Os3Pd4 (space group C2/m, no. 12) by DFT-r2SCAN -> elastic Debye temperature θ_D 381.0 K
SrNiPdInSi (space group Pma2, no. 28) by DFT-HSE06 -> V/N 19.5 Å^3/atom
RbZn4As3 (space group P4/mmm, no. 123), on the lattice of KZn4As3 by DFT-HSE06 -> calculated E_g^dir 0.691 eV; vs experiment: unstrained RbZn4As3 (P4/mmm): band gap = 0.58 eV (polycrystal, Arrhenius fit of intrinsic resistivity above 595 K)
TiRuAl5 (space group P4/mmm, no. 123) by PET-OMAD-S (machine-learned potential) -> V/N 15.9 Å^3/atom